Computed values

Au3InBiSb [Cmme], 2 + 2 superlattice by PBEsol -> density of states N(E) averaged over approximately EF ± 0.4 eV 0.450 states/eV per atom
1T-CrTe2 by SCAN+rVV10 -> density of states N(E) averaged over approximately EF ± 0.4 eV 0.429 states/eV per atom, spin polarization around the Fermi energy 31.67 %, maximum spin magnetic moment on a single atom 3.122 Bohr magnetons
cubic BAs [F-43m] by DD-PBE0 -> optical absorption threshold at 10 per micron 3.975 eV, reflectance (589 nm) 26.41 %, RI at 589 nm 3.115, extinction coefficient at 589 nm 0.000, RI at 193 nm 4.954, extinction coefficient at 193 nm 4.233; vs expt.: refractive index 3.04 (at 908 nm, Fabry-Perot interference)
monoclinic TaWRh4Ni2 [Cm], 2 + 2 superlattice by PBEsol -> volume per atom 13.4 Å³ per atom
monoclinic Ir3PtCoNi [Pc], 2 + 2 superlattice by PBEsol -> volume per atom 13.3 Å³ per atom
tetragonal La2Lu2SiGeO [P4/mmm], 2 + 2 superlattice by HSE06 -> density of states N(E) averaged over approximately EF ± 0.4 eV 0.603 states/eV per atom
zinc-blende HgSe [F-43m] by Stillinger-Weber (force field) -> volume per atom 28.1 Å³ per atom; vs expt.: volume 28.07 Å³/atom (diffraction)
orthorhombic Hf2Ni8AgHg [Pmn2_1], 2 + 2 superlattice by PBEsol -> heat of formation -0.38 eV/atom
monoclinic Ca2AuO3 [C2/m] by PBEsol -> volume per atom 13.6 Å³ per atom
monoclinic Cs2AuCuTe2 [C2/m] by r2SCAN -> heat of formation -0.78 eV/atom
Ta2Cu3Ni3 [P-6m2] by r2SCAN -> density of states N(E) averaged over approximately EF ± 0.4 eV 0.821 states/eV per atom
tetragonal W2Pt2AlCu [P4mm], 1 + 1 superlattice by EAM (force field) -> B0 136 GPa
monoclinic Zr8TeSe2S [Cm], 1 + 1 superlattice by HSE12s -> density of states N(E) averaged over approximately EF ± 0.4 eV 0.428 states/eV per atom
tetragonal RuIrNi4Al2C [P4/mmm], 2 + 2 superlattice by PBEsol -> density of states N(E) averaged over approximately EF ± 0.4 eV 0.640 states/eV per atom
tetragonal MgAgHf2Zr2Pd2 [P4mm], 2 + 2 superlattice by r2SCAN -> volumetric mass density 9.443 g/cm³, average nearest-neighbor distance 2.853 Å, lattice parameter a 3.327 Å, lattice constant c 28.10 Å, Mg–neighbour distance averaged over the 13 closest atoms 3.111 Å, Ag–neighbour distance averaged over the 13 closest atoms 3.039 Å
hexagonal TaNbS4 [P-6m2], 1 + 1 superlattice by HSE06+D3(BJ) -> calculated bandgap energy 0.00 eV
orthorhombic MgAu3 [Pmmn] by r2SCAN -> volumetric mass density 14.75 g/cm³, average nearest-neighbor distance 2.871 Å, lattice parameter a 4.773 Å, b 5.747 Å, lattice constant c 5.050 Å, Au–neighbour distance averaged over the 12 closest atoms 2.905 Å
rhombohedral Ga2AsSb [R-3m] by HSE06 -> calculated bandgap energy 0.00 eV; vs expt.: GaAs0.5Sb0.5 (alloy, F-43m): band gap 0.81 eV
orthorhombic AlInB4 [Pmma], 2 + 2 superlattice by r2SCAN -> B0 162 GPa
CdSiAsP [P-4], 2 + 2 superlattice by LMBJ -> effective mass of electrons 0.41 m0
monoclinic Mg3Cd3Se2Te4 [Cm] by PET-OMat-S (machine-learned potential) -> B0 37 GPa
MoPt2-type VNi2 by PBEsol -> density of states N(E) averaged over approximately EF ± 0.4 eV 0.856 states/eV per atom, shear modulus (VRH average) 98.98 GPa, Young's modulus E in the Hill approximation 260.7 GPa, ν (Hill average) 0.317, longitudinal sound speed in the polycrystalline material 6.602 km s⁻¹, shear sound speed (polycrystalline) 3.417 km s⁻¹
tetragonal B2AsP [P-4m2], 3 + 3 superlattice by LDA -> calculated bandgap energy 0.75 eV
tetragonal Ti2Co4CuRh [P4/mmm], 2 + 2 superlattice by MACE-MPA-0 (machine-learned potential) -> volume per atom 12.2 Å³ per atom